DFT results

PBEsol gives spinel zinc cobaltite a calculated largest eigenvalue gap in the neighborhood of the Fermi level of 0.665 eV and a calculated HOMO-LUMO gap of 0.665 eV. As measured, ZnCo2O4 (Fd-3m) has an optical gap of 2.26 eV (film, optical transmission).
PBEsol predicts that beryllium incorporated on the magnesium sublattice in magnesium metasilicate post-perovskite (1-in-6 replacement) has a calculated largest eigenvalue gap in the neighborhood of the Fermi level of 4.744 eV and a calculated HOMO-LUMO gap of 4.744 eV. Measurements on undoped MgSiO3 (enstatite, Pbca) find a band gap of 8.8 eV (300 K, normal-incidence specular reflectance).
SCAN+rVV10 predicts that a neutral antimony-on-aluminum antisite in Ga$_{3}$AlPSb$_{3}$ [Pmm2, orthorhombic] (32 atoms per supercell) has a calculated largest eigenvalue gap in the neighborhood of the Fermi level of 0.303 eV and a calculated HOMO-LUMO gap of 0.303 eV.
TPSS predicts that a neutral oxygen self-interstitial in KGeO$_{6}$I [P312, trigonal] (27 atoms per supercell) has a calculated largest eigenvalue gap in the neighborhood of the Fermi level of 1.994 eV and a calculated HOMO-LUMO gap of 1.994 eV.
N12 gives Ge substituting for Ag in chalcopyrite AgGaS2 [I-42d] (1 in 8) a calculated largest eigenvalue gap in the neighborhood of the Fermi level of 1.158 eV and a calculated HOMO-LUMO gap of 0.000 eV. In the lab, undoped AgGaS2 (I-42d) shows a band gap of 2.7 eV.
HISS predicts that Pb$_{3}$SnSe$_{4}$ [Pmn2$_{1}$, orthorhombic] has a calculated largest eigenvalue gap in the neighborhood of the Fermi level of 0.571 eV and a calculated HOMO-LUMO gap of 0.571 eV.
HSE06 gives phosphorus incorporated on the tellurium sublattice in SrAgTeF [P4/nmm, tetragonal] (1-in-8 replacement) a calculated largest eigenvalue gap in the neighborhood of the Fermi level of 1.796 eV, a calculated HOMO-LUMO gap of 0.000 eV and a max. atomic spin moment m$_{s}$ of 0.305 Bohr magnetons.
LDA gives InGaAl2N4 [P-42c] a calculated largest eigenvalue gap in the neighborhood of the Fermi level of 2.147 eV and a calculated HOMO-LUMO gap of 2.147 eV.